Calculated properties

Crystal, Space group, Case, Functional, Remark, Result, experimental value
V2Ti2BeMgO8, Cmc2_1, -, "r2SCAN+U with independent particles and r2SCAN+U's gap, at long wavelengths", -, long-wavelength birefringence in the independent-particle approximation 0.873; static refractive index in the independent-particle approximation 2.64, -
inverse spinel Co2NiO4, Imma, -, r²SCAN, -, formation energy -1.3 eV per atom, -
Sn3RhCo3Ge3Te6, R3, -, r²SCAN, -, ρ_calc 7.37 g/cm³; formation energy ΔE_cp relative to the most competing phases 27 meV per atom; cohesive energy 3.65 eV per atom, -
Sc4SiSe3, I4/mmm, -, r²SCAN, -, "ρ(300 K) for 8 nm × 8 nm wire (r2SCAN, SOC-corrected where applicable) 31.0 μΩ·cm; Drude relaxation time at 300 K (r2SCAN, with any spin-orbit correction) 12.3 fs; phonon contribution to the resistivity at 77 K from Ziman's formula with the r2SCAN functional and any spin-orbit coupling (SOC) correction 2.84 μΩ·cm; plasma energy ħω_p calculated with r2SCAN, including any SOC shift 4.13 eV; d ln ρ_e-ph/dT at T = 300 K (r2SCAN, SOC-corrected where applicable) 0.378 % per K; resistivity along the most resistive direction divided by that along the least resistive (r²SCAN, any spin-orbit correction included) 1.87", -
chalcopyrite GaAgTe2, -, -, r²SCAN, -, formation energy -0.3 eV per atom, "formation enthalpy = -140.2 kJ/mol, or -0.3633 eV/atom"
Ga2RuCo, Fm-3m, -, "Meep, on r2SCAN", -, contrast of the reticle's dense line/space pattern 99.5 %; mask-induced best-focus difference between two pitches 9.5 nm, -
Cd3Cs2Te4, P2/c, -, r2SCAN+rVV10, -, B_0 20 GPa, -
IrSiS, P2_1/c, temperature: 300, HSE, -, "lattice thermal conductivity along the c axis at 300 K (BTE, HSE06) 37.52 W m-1 K-1", -
kesterite ZnAg2GeS4, -, -, DD-r2SCANH with spin-orbit coupling, -, calculated band gap 2.4 eV, "ZnAg2GeS4 (tetragonal, I-42m): band gap = 2.5 eV"
In16O17, Cm, "temperature: 900, bands: hse06, carriers: electrons, doping: 19", strained cells' stresses (r2SCAN), -, longitudinal modulus C_L as entered in AMSET 126 GPa, -
ZrSc2Y, R-3m, -, r²SCAN, -, ρ_calc 4.25 g/cm³; formation energy ΔE_cp relative to the most competing phases 117 meV per atom; cohesive energy 4.36 eV per atom; density of states at the Fermi level 1.32 per eV per atom, -
GaIn6, Pbcm, -, r²SCAN, -, "plasma frequency anisotropy ω_p,mid/ω_p,max along the principal axes 0.86; integrated solar absorptance A_sol of an optically flat surface 11 %; luminous transmittance in daylight (10 nm film) 14 %; quasi-static Q_LSPR (−ε_1/ε_2) at 633 nm 2.37; reflectance at 633 nm 89 %; ΔR between polarizations at 633 nm 4 points", -
rutile GeO2, -, -, "r2SCAN+rVV10, harmonic", -, "r2SCAN frequency of the lowest optical mode at Γ (negative values denote imaginary frequencies) 162 cm^-1; maximum Γ-point phonon frequency ω_max (r²SCAN, no non-analytic term correction) 863 cm^-1; softest cell-doubling zone-boundary phonon in r2SCAN (imaginary frequencies given as negative) 135 cm^-1; wavenumber of the largest imaginary mode at the r²SCAN level (written as negative, 0 if absent) 0 cm^-1; max. phonon freq. (r2SCAN) 863 cm^-1; r²SCAN mean phonon frequency 459 cm^-1", "highest zone-centre phonon = 873 cm⁻¹ (rutile-type, 300 K, micro-Raman spectroscopy)"
moncheite (PtTe2), -, -, optB86b-vdW, -, average volume per atom 25 Å^3/atom, volume = 24.43 Å³/atom (diffraction)
TiNbS3, P3m1, -, r²SCAN, -, ρ_calc 4.27 g/cm³; formation energy ΔE_cp relative to the most competing phases 108 meV per atom; cohesive energy 5.41 eV per atom; density of states at the Fermi level 0.23 per eV per atom, -
V6Cu5Cs12O24, P-1, -, r2SCAN+U, -, formation energy -2.1 eV per atom, -
Al3Co2Mn, P-3m1, -, r²SCAN, -, calculated band gap 0.0 eV, -
Fe4Ge, R-3m, -, r²SCAN, -, highest magnetic moment on any atom 2.70 μB; net magnetization 1.97 T; spin polarization ratio at the Fermi energy (absolute value) 10 %; E(lowest non-FM order) − E(FM) 117 meV per magnetic atom, -
BiSn2Li5, P4/nmm, -, r²SCAN, -, net magnetization 0.0 μB per atom, -
AuAsTe, C2/c, "temperature: 600, bands: hse06, carriers: electrons, doping: 19", "strained cells' levels (r2SCAN, without spin-orbit coupling)", -, electron DP constant 2.1 eV, -
CuMo2O7, C2, -, r²SCAN, -, net magnetization 0.0 μB per atom, -
Ag2LiSb, I4/mmm, -, r²SCAN, -, ρ(300 K) 31 μΩ·cm, -
K2CsAs(210) surface, Fm-3m, -, r2SCAN+rVV10, perhaps lowered by a distortion, specific surface energy 0.4 J m-2, -
PbGe2I6, R-3, -, r2SCAN+rVV10, -, net magnetization 0.0 μB per atom, -
AuSr2Si3, Fddd, -, r²SCAN, -, shear modulus 52 GPa; Young's modulus 126 GPa, -
Ti3Sr3O8, Pmma, -, r²SCAN, the magnetic order is undecided, highest magnetic moment on any atom 0.58 μB; net magnetization 0.03 T; spin polarization ratio at the Fermi energy (absolute value) 62 %; E(lowest non-FM order) − E(FM) -55 meV per magnetic atom, -
Sr2CuO2F2, I4/mmm, -, r2SCAN+U, -, B_0 102 GPa, -
Pt3VTaMgGe3, Cm, -, r²SCAN, -, calculated band gap 0.5 eV, -
LiTiCoSi, F-43m, -, HSE, -, calculated band gap 2.0 eV, -
In2Pb3S6, C2/m, -, r²SCAN, -, ε_inf 10.05; minimum optical vibrational frequency 30 cm^-1; ω_max(Γ) with LO–TO splitting 282 cm^-1; maximum principal refractive index n_max 3.25; average Born effective charge of In 4.72 e, -
VBe2BO6, C2, "temperature: 300, grain: 20", HSE, -, "lattice thermal conductivity along the c axis at 300 K (BTE, HSE06) 18.90 W m-1 K-1", -
GdBO3, R-3c, -, HSE, -, calculated minimum direct band gap 6.85 eV; calculated band gap with SOC 6.51 eV, -